PBEsol+D3 gives a sheet of BiSbTe3 [R3m] (3 layers) (remark: doubtful) an electron affinity χ of 4.54 eV. GGA-PBE predicts that a neutral Ge-on-Ta antisite in A15 Ta3Ge [Pm-3n] (32-atom cell) has a density of states within about 0.4 eV of the Fermi energy of 0.713 states/eV per atom. PBE+D3(BJ) gives a 2D sheet of Hf2 Nb2 S10 Zr1 [No. 8] (2 ML) (remark: doubtful) a density of states within about 0.2 eV of the Fermi energy of 0.336 states/eV per atom. GGA-PBEsol predicts that N substituting for O in HfO2 [P42/nmc] (under -2% of biaxial strain in the (001) plane, 12.5% N) has a unit cell dimension a of 3.481 angstrom, a unit cell dimension c of 5.208 angstrom, an average of the 2 shortest interatomic distances from the doping site of 2.107 angstrom and a change in average atomic volume of 0.537 %. rev-vdW-DF2 gives a neutral Al-on-S antisite in Al4Se3S [Cm] (32-atom cell) a net μ_spin per cell of 0.998 μB and a largest single-site spin moment (m_max) of 0.059 μB. GGA-PBE gives the (010) facet of Hf1 O4 Si1 [No. 65] (9.8 Å thick film) an electron affinity χ of 5.56 eV. As measured, Mg0.25Zn0.75O (alloy, wurtzite, P63mc) has a band gap of 3.8 eV (film, 300 K, optical absorption). HSE gives a Sn substitutional on Zn (Sn_Zn) (site 1 of 6) in Mg1 O4 Zn3 [No. 156] (with 16.7% tin) a calculated maximum gap around the Fermi energy of 0.214 eV and a calculated E_gap (HOMO-LUMO) of 0.214 eV. DFT-LDA predicts that Al1 Ga4 In3 Sb8 [No. 160] has a mean atomic volume of 29.9 Å^3/atom. GGA-PBE gives the (11-20) facet of Cd1 Mg2 O4 Zn1 [No. 160] (6.2 Å thick film) a calculated bandgap of 1.16 eV. As measured, bulk Ga2O3 (β, C2/m) has a smallest direct gap of 4.9 eV (ARPES). PBE0@PBE gives the (100) facet of β-Ga₂O₃ (18.2 Å thick film) a calculated lowest direct bandgap of 4.436 eV. DFT-LDA predicts that the (110) facet of L10 NiCu (10.3 Å thick film) has an E_surf of 2.53 J m-2. PET-OMat-S (machine-learned potential) gives N6 Ti5 Zr1 [No. 12] a mean atomic volume of 10.1 Å^3/atom.